DFT results

According to HSEsol, AgGaMgTe3 (space group P-4) has a calculated VBM–CBM gap of 1.46 eV.
At the r2SCAN+rVV10 level, Cu2KSe2 (space group I4/mmm) shows an average volume per atom of 20.9 Å^3/atom. In experiments on Cu2KSe2 (Fmmm), the volume is 21.91 Å³/atom (diffraction).
At the r²SCAN level, CoSc (space group Pm-3m) (no spin) shows a formation energy per atom of -0.22 eV/atom.
According to r²SCAN, Tl2Cu2Zr3S8 (space group C2/m) has a G-modulus of 23 GPa and an E-modulus of 57 GPa.
According to r²SCAN, the (331) surface plane of As7BiGa8 (space group F-43m) has a γ_surf of 0.78 J/m^2.
At the r2SCAN+U level, Cr5N6 (space group P6_3/mcm) shows a B_0 of 226 GPa.
At the the study of adsorption in HSE06+D4 (starting from r2SCAN's structures) level, the (01-12) surface plane of C5Zr8 (space group R-3m) shows an E_ads of CO (HSE06+D4) of -4.396 eV.
According to HSE, Ca6HI2N3 (space group P-3m1) has a formation energy per atom of -1.06 eV/atom.
At the r2SCANh level, HfMg16P32Sn15 (space group I-4) shows an average volume per atom of 24.9 Å^3/atom.
At the r²SCAN level, As2GaNi7 (space group I4/mmm) shows a magnetic moment of 0.00 μB/atom.
At the r²SCAN level, Al18Co8GeMn9 (space group C2/m) shows a calculated VBM–CBM gap of 0.00 eV.
At the r²SCAN level, the (210) surface plane of NbPRu (space group Pnma) shows a γ_surf of 2.14 J/m^2.
At the HSE level, HfSiTe4 (space group Cmc21) shows a calculated VBM–CBM gap of 0.77 eV.
According to r²SCAN, Mg2HfTi2N5 (space group Immm) has an average volume per atom of 10.3 Å^3/atom.
At the HSE level, 1T-ZrS2 (space group P-3m1) shows a calculated VBM–CBM gap of 1.56 eV. When ZrS2 (P-3m1) is measured, the band gap is 1.68 eV (n-type).
According to HSE, CrHf14O32Zr (space group P1) has a calculated VBM–CBM gap of 2.75 eV.
At the HSE level, Sc2TeO6 (space group P321) shows a formation energy per atom of -2.57 eV/atom.
According to r2SCANh, Sr4Sn11MoO16 (space group P1) (remark: the magnetic order is undecided) has a largest atom-resolved magnetic moment of 0.81 Bohr magnetons, a magnetization of 0.00 T and an E(lowest non-FM order) − E(FM) of -1 meV per magnetic atom.
According to r²SCAN, Ga3Ni7 (space group C2/m) (remark: the magnetic order is undecided) has a largest atom-resolved magnetic moment of 0.25 Bohr magnetons, a magnetization of 0.00 T, an absolute value of the spin polarization at E_F of 0.00 % and an E(lowest non-FM order) − E(FM) of -3 meV per magnetic atom.
According to LDA, gamma-N3Nb4 has a B_0 of 320 GPa.
According to the study of adsorption in HSE06+D4 (starting from r2SCAN's structures), the (112) surface of Sm3Mg7Ga4 (space group C2/m) has a chlorine adsorption energy E_ads at the HSE06-D4 level of -2.65 eV.
At the r2SCAN+rVV10 level, the (011) surface of BaZn(SeO3)2 (space group P21/c) (remark: perhaps lowered by a distortion) shows a γ_surf of 0.59 J/m^2.
At the r2SCAN+rVV10 level, BrO3SeTb (space group Pnma) (remark: 4f moments left out) shows a magnetic moment of 0.00 μB/atom.
At the r²SCAN level, the (021) surface plane of M-yttrium tantalate (space group C2/c) (against: SiC) shows an IE (semilocal DFT) of 7.17 eV and a χ (semilocal DFT) of 2.54 eV.
At the the study of a defect (r2SCAN, against HSE06's band edges) level, Nb on Cu's site in Cu10Hg3Zn2Sn5S20 (space group C2) shows a ΔE_f of the defect at midgap under optimal growth conditions for its formation of 2.58 eV.
At the r²SCAN level, the (100) surface of Sc5Ir4Si10 (space group P4/mbm) shows an E_vac − E_F of 4.20 eV.
According to r2SCAN+rVV10, chalcopyrite silver aluminum sulfide (space group I-42d) (remark: no self-trapped carrier was found) has a self-trapping energy E_ST of a hole of 0.00 eV.
At the r²SCAN level, ordered GaSb0.125As0.875 (space group F-43m) shows a G-modulus of 45 GPa and an E-modulus of 111 GPa.
According to the study of a defect in HSE06 (with r2SCAN's lattice and size correction), a substitutional W impurity at the Zr site (W_Zr) in monoclinic zirconia has a donor level below the CBM (HSE06) of 1.85 eV, a defect acceptor ionization energy E_A − E_V calculated with HSE06 of 5.05 eV and a HSE06-calculated depth ΔE of the deepest defect level from the closer of E_c and E_v of 2.43 eV.
According to r2SCAN+rVV10, AlAs2K2Na (space group Ibam) has an average volume per atom of 26.6 Å^3/atom.
According to r2SCAN+rVV10, B2Rh5Sc3 (space group P4/mbm) has a G-modulus of 96 GPa and an E-modulus of 247 GPa.
At the r2SCAN+rVV10 level, Pa3Sb4 (space group I-43d) shows a formation energy per atom of -0.65 eV/atom.